First-principles data

formula & space group & case & functional & calculated largest eigenvalue gap in the neighborhood of the Fermi level [eV] & calculated ε(lowest unoccupied) − ε(highest occupied) [eV] & measured \\
\hline
SrBiO$_{2}$Cl & P2$_{1}$/m & - & HSE06 & 4.733 & 4.733 & SrBiO2Cl (Cmcm): band gap = 3.5 eV (powder) \\
HgZn$_{2}$Te$_{3}$ & C2 & neutral H$_{\mathrm{i}}$, supercell of 24 atoms & r2SCAN & 0.604 & 0.000 & - \\
TiC$_{2}$O$_{6}$ & P2$_{1}$/c & Bi$_{\mathrm{Ti}}$, 1 out of 4 & r2SCAN+rVV10 & 1.557 & 0.353 & - \\
ordered CdS$_{0.25}$Te$_{0.75}$ & Pmm2 & - & MVS & 1.803 & 1.803 & - \\
K$_{4}$ZnBi$_{2}$ & C222$_{1}$ & - & r2SCANh & 1.185 & 1.185 & - \\
ordered BaSe$_{0.25}$Te$_{0.75}$ & Pmmm & S$_{\mathrm{Te}}$ (site 2 of 2), 1 out of 12 & evGW@r2SCAN & 2.836 & 2.836 & - \\
chalcopyrite ZnSnP2 & I-42d & F substituting for P, 1 in 16 & HSE06 & 1.248 & 1.248 & undoped ZnSnP2 (chalcopyrite, I-42d): band gap = 1.45 eV \\
CaB$_{4}$O$_{7}$ (calcium tetraborate) & Pmn2$_{1}$ & Mg$_{\mathrm{Ca}}$, 1 out of 4 & r2SCAN & 6.093 & 6.093 & - \\